{"formula": "GePtS2Se2", "sg": "Imm2, no. 44", "xc": "evGW@r2SCAN", "theoretical minimum direct energy gap [eV]": 1.282}
{"formula": "Li2O", "sg": "Fm-3m, no. 225", "xc": "DD-r2SCANH", "theoretical minimum direct energy gap [eV]": 9.130}
{"formula": "Cs2V2TeSSe4", "sg": "P1, no. 1", "xc": "r²SCAN", "ω_max(Γ) of the simulation cell [1/cm]": 447.2, "ΔE_mix vs. P-1 CsVSSe2 and P-1 CsVTeSe2 [meV/atom]": 25.18}
{"formula": "MoAl", "sg": "Fd-3m", "xc": "r²SCAN", "density ρ [g/cc]": 6.856, "nearest-neighbor distance averaged over all atoms [Å]": 2.684, "unit-cell parameter a [Å]": 6.199, "⟨dNN⟩ (Mo site, 8-fold coordination) [Å]": 2.684}
{"formula": "SrSn5Te6", "sg": "C2/m, no. 12", "xc": "WC", "theoretical Eg [eV]": 0.38}
{"formula": "In2GeBr2I2", "sg": "C2/m, no. 12", "xc": "SevenNet-l3i5 (machine-learned potential)", "G_VRH [GPa]": 3.99, "polycrystalline Young's modulus (Hill) [GPa]": 10.75, "Poisson's ratio νH in the Hill approximation": 0.349, "longitudinal sound velocity vl (polycrystalline) [km s⁻¹]": 1.941, "aggregate shear-wave velocity VS [km s⁻¹]": 0.935, "Debye temperature (elastic) [K]": 93.70}
{"formula": "InAl2P2As", "sg": "I-4m2, no. 119", "xc": "GGA-PBEsol", "remark": "doubtful", "CBM effective mass [m_e]": 0.33}
{"formula": "HfSn2S6", "sg": "R-3, no. 148", "case": "at a pressure of 1.5 GPa", "xc": "PET-OMAD-S+D3(BJ) (machine-learned potential)", "V/N [Å³ per atom]": 20.3}
{"formula": "SrPbO3", "sg": "R-3", "case": "on the lattice of BaPbO3", "xc": "AK13", "relative permittivity εr (electronic contribution, averaged over directions)": 4.147, "n_avg (long-wavelength limit, mean over directions)": 2.037}
{"formula": "Cs3RbSr2Ca2As4", "sg": "Fmm2, no. 42", "xc": "GGA-PBEsol", "CBM effective mass [m_e]": 0.22}
{"formula": "KAlSnO4", "sg": "I-4, no. 82", "xc": "SevenNet-0+D3(BJ) (machine-learned potential)", "remark": "without LO-TO splitting", "highest Γ-point phonon frequency [1/cm]": 801}
{"formula": "KCuCl2", "sg": "I-42d, no. 122", "case": "biaxially strained by -0.75% in the (001) plane", "xc": "r²SCAN", "ε⊥ (normal to the (001) plane) [%]": 1.244}
{"formula": "ZnCdC2N4", "sg": "R-3m, no. 166", "case": "(1+1) SL", "xc": "PET-OMat-S (machine-learned potential)", "stiffness matrix element C44 [GPa]": 16.24, "Poisson's ratio νH in the Hill approximation": 0.380, "longitudinal sound velocity vl (polycrystalline) [km s⁻¹]": 5.454, "aggregate shear-wave velocity VS [km s⁻¹]": 2.401, "Debye temperature (elastic) [K]": 348.6}
{"formula": "TaPd2P2", "sg": "P-3m1, no. 164", "xc": "LAK", "near-Fermi-level density of states (DOS, window half-width ≈ 0.2 eV) [states/eV per atom]": 0.478}
{"formula": "VCrB2", "sg": "Amm2, no. 38", "xc": "r2SCAN+rVV10", "V/N [Å³ per atom]": 8.5}
{"formula": "Ti6Si2P", "sg": "P-62m, no. 189", "xc": "GGA-PBEsol", "V/N [Å³ per atom]": 15.0}
{"formula": "TiCrRu5Ir", "sg": "Amm2, no. 38", "case": "at a pressure of 8 GPa", "xc": "r²SCAN", "V/N [Å³ per atom]": 13.3}
{"formula": "Ti2Mo2S5Te3", "sg": "P3m1, no. 156", "case": "under uniaxial strain of +1.5% in the [1-100] direction", "xc": "HSE06+D3(BJ)", "V/N [Å³ per atom]": 19.8}
{"formula": "BaAgCl6", "sg": "R-3m", "xc": "GGA-PBEsol", "B0 [GPa]": 29}
{"formula": "HgZn4STe4", "sg": "I-4, no. 82", "xc": "PBE0-1/3", "stiffness matrix element C33 [GPa]": 73.90, "stiffness matrix element C44 [GPa]": 32.88, "Poisson's ratio νH in the Hill approximation": 0.297, "longitudinal sound velocity vl (polycrystalline) [km s⁻¹]": 3.767, "aggregate shear-wave velocity VS [km s⁻¹]": 2.023, "Debye temperature (elastic) [K]": 222.1}
{"formula": "Zn5STe4", "sg": "I-4, no. 82", "xc": "DD-PBE0", "theoretical Eg [eV]": 2.13}
{"formula": "Ba2SrB2O6", "sg": "R-3m, no. 166", "xc": "TASK", "CBM effective mass [m_e]": 0.63}
{"formula": "CdGe2Br6", "sg": "C2/m, no. 12", "xc": "r2SCAN+rVV10", "lowest zone-centre optic mode frequency (negative when imaginary) [1/cm]": -25.51}
{"formula": "KLiPdCl6", "sg": "P312, no. 149", "case": "biaxially strained by -1.6% in the (11-20) plane", "xc": "GGA-PBEsol", "remark": "without LO-TO splitting", "highest Γ-point phonon frequency [1/cm]": 352}
{"formula": "ScSb3Se6", "sg": "R3m, no. 160", "xc": "r2SCAN+D3(BJ)", "lowest zone-centre optic mode frequency (negative when imaginary) [1/cm]": 18.23}
{"formula": "YbCo2", "sg": "I41/amd, no. 141", "xc": "r²SCAN", "theoretical Eg [eV]": 0.00}
{"formula": "Zr4N3O", "sg": "Cmmm, no. 65", "xc": "MACE-MPA-0 (machine-learned potential)", "lowest zone-centre optic mode frequency (negative when imaginary) [1/cm]": 84.50}
{"formula": "α-SnS", "case": "under uniaxial strain of +2% in the [001] direction", "xc": "r²SCAN", "theoretical Eg [eV]": 1.20, "experiment": "unstrained SnS (orthorhombic, Pnma): band gap 1.09 eV (300 K)"}
{"formula": "Ir2InPb", "sg": "P4/mmm", "case": "on the lattice of Ir2InGa", "xc": "WC", "near-Fermi-level density of states (DOS, window half-width ≈ 0.2 eV) [states/eV per atom]": 0.331}
{"formula": "K6Cu2IBr3", "sg": "C2, no. 5", "xc": "GGA-PBEsol", "Debye temperature (elastic) [K]": 151.9}
{"formula": "MgZnO2", "sg": "I41/amd, no. 141", "case": "same cell size and shape as MgNiO2", "xc": "HSE", "lowest zone-centre optic mode frequency (negative when imaginary) [1/cm]": 171.4}
{"formula": "N", "sg": "Immm, no. 71", "case": "at a pressure of 3 GPa", "xc": "HSE06+D3(BJ)", "theoretical Eg [eV]": 8.59, "experiment": "N2 (Pa-3): optical gap 8.5 eV (film, 6 K, VUV absorption)"}